With r2SCAN+U, we obtain for BaCuFeO3 (space group #33) a computed minimum direct band gap of 2.31 eV.
Calculations on BiCoGeO5 (space group #14) (nonmagnetic calculation) with r2SCAN+U+rVV10 yield a mass per unit volume of 7.13 g cm⁻³.
With r2SCAN+rVV10, we obtain for PtCu2P2 (space group P21/c) a computed band gap of 0.0 eV.
With r²SCAN, we obtain for ZrTi2Nb (space group #57) a formation energy from the elements of 0.0 eV per atom.
Calculations on Zn3(AsO4)2 (space group #64) with r2SCAN+rVV10 yield a formation energy from the elements of -1.6 eV per atom.
With r2SCAN+rVV10, we obtain for cinnabar-type HgSe a mean atomic volume of 26 Å3/atom. In the lab, HgSe (F-43m) shows a volume of 27.98 Å³/atom (diffraction).
With r²SCAN, we obtain for LaMnNi2 (space group #123) a net magnetization of 0.1 μB/atom.
With r2SCAN+rVV10, we obtain for BiSb2Se5 (space group #11) a mass per unit volume of 6.17 g cm⁻³, a formation energy ΔEcp relative to the most competing phases of 32 meV per atom and an energy of cohesion of 2.99 eV per atom.